Simulation summary

BiSbTe5 in Cm
functional: DD-r2SCANH
theoretical smallest direct gap: 0.718 eV

Mg2CdHg4Te7 in R3m
functional: r²SCAN
theoretical smallest direct gap: 0.206 eV

strontium peroxide in Immm, under an applied pressure of 2.5 GPa
functional: HSE06
theoretical smallest direct gap: 4.428 eV

rhombohedral potassium niobium oxide, [11-20], [1-100] shear strain component = +3%
functional: r2SCANh
theoretical smallest direct gap: 4.329 eV
energy relative to the unstrained cell: 2.652 meV/atom
shear stress: 2.313 GPa

ordered Zn0.25Cd0.75Te in Pmm2
functional: DD-r2SCANH
theoretical smallest direct gap: 1.899 eV

Ba6S2Se3Te in C2/m, (001) biaxial strain, ε = -3%
functional: r²SCAN
theoretical smallest direct gap: 2.061 eV

GeO14Sc4Si3 in Pm
functional: DD-r2SCANH
theoretical smallest direct gap: 7.990 eV

INaO6Pt in P312
functional: GW (G0W0 from PBEsol)
theoretical smallest direct gap: 3.998 eV

In3Al2PSb4 in R3m, +2% biaxial strain in the (0001) plane
functional: HSE06
theoretical smallest direct gap: 0.254 eV

cadmium metagermanate in R-3, in the ZnGeO3 lattice
functional: HSE06
theoretical smallest direct gap: 4.620 eV

Ag2CsRbS2 in P4mm
functional: r2SCAN+D4
theoretical smallest direct gap: 1.268 eV

hafnium germanate in Pmn21
functional: r2SCAN+D3(BJ)
theoretical smallest direct gap: 2.818 eV

ordered Sn0.1Ge0.3Si0.6 in I-4m2
functional: HISS
theoretical smallest direct gap: 1.056 eV

Cd3ZnO4 in Pm
functional: HSE06
theoretical smallest direct gap: 1.290 eV
experiment: Cd3ZnO4 (alloy, Fm-3m): optical gap 2.8 eV

Al2NP in Pmn21
functional: MS-B86bl
theoretical smallest direct gap: 0.548 eV

BiLuO3 in R-3, under an applied pressure of 4 GPa
functional: HSE06
theoretical smallest direct gap: 3.620 eV